DFT results

## BaPbSn2O6 (I-42m)
DFT (PBE) results
direction-averaged hole mass mh (harmonic mean): 1.808 m0

## BaFe2PAs (I4mm), +1.2% uniaxial strain along [110]
DFT (PBEsol) results
density of states within about 0.2 eV of the Fermi energy: 0.557 states/eV per atom
E_strained − E_unstrained: 1.257 meV per atom
applied uniaxial stress (σ > 0 for tension): 1.930 GPa

## GeBi2Te4 (R-3m), -1% biaxial strain in the (0001) plane
rVV10 results
unit-cell edge length a: 4.391 Å
unit cell dimension c: 42.31 Å
theoretical density: 7.060 g/cm3
average nearest-neighbour interatomic distance: 3.081 Å
minimum first-shell coordination distance d_min of Te: 3.056 Å
distance from Te to its farthest first-shell neighbor: 3.314 Å
measured: unstrained GeBi2Te4 (R-3m): a = 4.28, c = 39.2 Å (diffraction); unstrained GeBi2Te4 (hexagonal, R-3m): density = 7.54 g/cm³ (experimental density)

## Sr3ZrTi2O9 (Cmmm), -2.25% biaxial strain in the (001) plane, other dimensions held
DFT-LDA results
remark: doubtful
direction-averaged hole mass mh (harmonic mean): 1.136 m0

## CoNi3Si4 (R3), -1% biaxial strain in the (0001) plane
MACE-MPA-0 (machine-learned potential) results
E_strained − E_unstrained: 2.218 meV per atom
mean in-plane normal stress in the tension-positive convention: -3.273 GPa

## TiOsP (P-62m)
rSCAN results
remark: doubtful: the average over energy may be far from the value at the Fermi level itself, and can even change the other way
density of states within about 0.2 eV of the Fermi energy: 0.656 states/eV per atom

## W2CoB2 (Immm), at 6 GPa
DFT (PBEsol) results
unit-cell edge length a: 3.147 Å
lattice constant b: 4.504 Å
unit cell dimension c: 7.011 Å
theoretical density: 14.98 g/cm3
average nearest-neighbour interatomic distance: 2.083 Å
minimum first-shell coordination distance d_min of W: 2.312 Å
measured: W2CoB2 (Immm): a = 3.177 Å (quoted experimental cell, on the paper's own axes)

## InGa3Se3S (P3m1)
PBE+D3(BJ) results
lowest zone-center optical phonon frequency (negative if imaginary): 19.79 cm-1

## fcc Ag
DFT (PBEsol) results
density of states within about 0.2 eV of the Fermi energy: 0.263 states/eV per atom
average Fermi velocity: 14.19 10⁵ m/s
isotropic shear modulus μ (Hill approximation): 35.40 GPa
VRH-averaged elastic modulus E: 96.60 GPa
c11: 143.9 GPa
c12: 106.2 GPa
measured: shear modulus = 30.3 GPa (fcc), Young's modulus = 82.7 GPa (isotropic), C11 = 123 GPa, C12 = 97.3 GPa (0 K, adiabatic)

## WZ AlAs, -3% biaxial strain in the (10-10) plane
MS2 results
calculated direct band gap: 1.954 eV
measured: unstrained AlAs (zincblende, F-43m): smallest direct gap = 3.14 eV (300 K, transmission)

## calcite CaCO3 (R-3c)
DFT (PBE) results
remark: doubtful
CBM effective mass: 2.21 m0

## MoSn3S8 (R-3m), -3.6% biaxial strain in the (11-20) plane, other dimensions held
DFT (PBE) results
density of states within about 0.4 eV of the Fermi energy: 0.359 states/eV per atom
spin polarisation near the Fermi level: 45.03 %
largest single-site spin moment (m_max): 1.258 Bohr magnetons
E_strained − E_unstrained: 20.30 meV per atom
mean in-plane normal stress in the tension-positive convention: -3.750 GPa

## ordered Ge0.1875Si0.8125 (Cm)
AM05 results
remark: doubtful
CBM effective mass: 0.29 m0

## MoSeTe (P3m1), -0.75% biaxial strain in the (0001) plane
rev-vdW-DF2 results
average volume per atom: 23 Å³ per atom

## wurtzite Si0.5Ge0.5 (P63mc)
GFN1-xTB (tight binding) results
c44: 29.61 GPa
Poisson's ratio (Voigt–Reuss–Hill average): 0.285
empirical-model Hv: 5.741 GPa
aggregate compressional wave velocity VP: 5.915 km/s
isotropic aggregate VS: 3.245 km/s
elastic Debye temperature θD: 377.9 K

## ordered Sn0.5Ge0.5O2 (P21/c), +1.5% biaxial strain in the (100) plane, other dimensions held
rigid-ion Morse (force field) results
E_strained − E_unstrained: 7.938 meV per atom
mean in-plane normal stress in the tension-positive convention: 7.677 GPa

## WMo2N3 (C2/m), +2.4% uniaxial strain along [001], other dimensions held
DFT (PBEsol) results
average nearest-neighbour interatomic distance: 2.176 Å
minimum first-shell coordination distance d_min of W: 2.167 Å
distance from W to its farthest first-shell neighbor: 2.181 Å

## Mn6Ga2CN (P4/mmm)
DFT (PBE) results
c13: 107.6 GPa
c33: 444.5 GPa
c44: 102.0 GPa
largest single-site spin moment (m_max): 1.332 Bohr magnetons
Poisson's ratio (Voigt–Reuss–Hill average): 0.261
aggregate compressional wave velocity VP: 7.166 km/s

## TaN (I41md), -1% biaxial strain in the (110) plane
DFT (PBE) results
average volume per atom: 11 Å³ per atom
measured: unstrained TaN (P6/mmm): volume = 11.28 Å³/atom (diffraction)

## rhombohedral graphite (C) (R-3m), -2% biaxial strain in the (0001) plane
DFT-LDA results
lowest zone-center optical phonon frequency (negative if imaginary): 870.8 cm-1

## SnGeSeTe (R3m)
rVV10 results
remark: doubtful
direction-averaged hole mass mh (harmonic mean): 0.221 m0

## TiGe3O8 (C2/m), on the lattice of TiSi3O8
DFT (PBE) results
remark: without LO-TO splitting
highest optical phonon frequency at Γ: 936 cm-1

## TiTaNb5Ru7 (Amm2), +2% uniaxial strain along [100]
DFT (PBE) results
remark: doubtful
E_strained − E_unstrained: 5.283 meV per atom

## ordered Cd0.75Zn0.25Te (P-43m)
HSE06@PBE results
calculated band gap: 1.6 eV

## MgCdSSe (P3m1), +3.6% uniaxial strain along [11-20]
GLLB-SC results
direction-averaged hole mass mh (harmonic mean): 0.573 m0

## Ti2Sn2S5Se3 (Pm)
r2SCAN+rVV10 results
remark: doubtful: the average over energy may be far from the value at the Fermi level itself, and can even change the other way
density of states within about 0.4 eV of the Fermi energy: 0.199 states/eV per atom

## Mo (Im-3m)
MACE-MPA-0 (machine-learned potential) results
bulk elastic modulus: 307 GPa
measured: bulk modulus = 272.5 GPa (bcc)

## In2Al2N3P (Pmm2)
PET-OMAD-S (machine-learned potential) results
average volume per atom: 15 Å³ per atom

## TiNbSi4 (F222)
PET-MAD-S 1.6 (machine-learned potential) results
isotropic shear modulus μ (Hill approximation): 125.9 GPa
VRH-averaged elastic modulus E: 294.1 GPa

## BaSr2Zn3O6 (C2)
MACE-MPA-0 (machine-learned potential) results
average volume per atom: 16 Å³ per atom

## ordered Sn0.5Si0.5C (P3m1)
MACE-MPA-0 (machine-learned potential) results
isotropic shear modulus μ (Hill approximation): 80.11 GPa
VRH-averaged elastic modulus E: 204.9 GPa
c11: 267.1 GPa
c12: 102.0 GPa
c13: 86.86 GPa
c33: 305.0 GPa

## AuBiTe2O8 (P2)
DFT (PBEsol) results
remark: doubtful: the cell's symmetry or starting geometry may have kept it from a lower structure
average volume per atom: 15 Å³ per atom